AM05 run on Cd7S6Se in R3m, Te(S) center (site 2 of 6), 1 in 18 (remark: doubtful: it includes the strain energy of another functional's geometry) finished: energy of substitution = 0.77 eV
HSE12 run on (010) Ag5Cu surface in Amm2, 5.6 Å film finished: DOS near E_F (about ±0.2 eV) = 0.292 states/eV per atom
HSE06 run on Hg4ZnSe2Te3 in R3m, (11-20) surface, 8.9 Å film (remark: doubtful: it includes the strain energy of another functional's geometry) finished: surface formation energy = 0.08 J/m^2
r2SCAN run on AuSn3Sr3 in P-1 finished: a = 4.917 Å, unit cell dimension b = 6.394 Å, cell parameter along the c axis = 15.23 Å
PET-OMat-S (machine-learned potential) run on CuInS2 in Pna21 finished: E_f = -0.49 eV/atom; vs measured: CuInS2 (I-42d): formation enthalpy -222 kJ/mol (give or take 0.034, from 902 to 1,110 K, by Knudsen-cell mass spectrometry)
PBEsol run on Li2TlAsI6, (11-20) film, about 11 Å thick (on the ordered crystal's own axes) finished: CBM depth below vacuum = 4.41 eV
HSEsol run on CaGa2Ru in R-3m finished: DOS near E_F (about ±0.4 eV) = 0.385 states/eV per atom
r2SCAN run on Cu2GaInSe4 in I-42m, Ge(Ga) center, 1 in 4 finished: energy of substitution = 1.73 eV
HSE06 run on (110) CuSScSe surface in C2/m, 10.7 Å film finished: E_vac − E_VBM = 6.00 eV
v2-sregTM run on In3LaSc2 in P4/mmm finished: DOS near E_F (about ±0.2 eV) = 0.632 states/eV per atom
r2SCAN run on Mg9Si5 in P6_3/m, Ca(Mg) center (4-fold site), 1 in 18 finished: DOS near E_F (about ±0.4 eV) = 0.067 states/eV per atom
PBEsol run on Sc2Sb, (101) film, about 7 Å thick, with Y for the outermost Sc finished: DOS near E_F (about ±0.2 eV) = 1.727 states/eV per atom